Simulation summary

tetragonal CaNi4SiP2 [#123] by HSE06 -> mean atomic volume 13.3 A^3/atom
cotunnite-type CaCl2 [#62] by WC -> mean atomic volume 22.0 A^3/atom [lab value: CaCl2 (Pnnm): volume = 28.09 Å³/atom (diffraction)]
Mg2ZnCdHf2O8 [Imm2] by PBE0 -> mean atomic volume 12.3 A^3/atom
rhombohedral LiBa2AgBr6 [#146] by PBEsol -> mean atomic volume 30.5 A^3/atom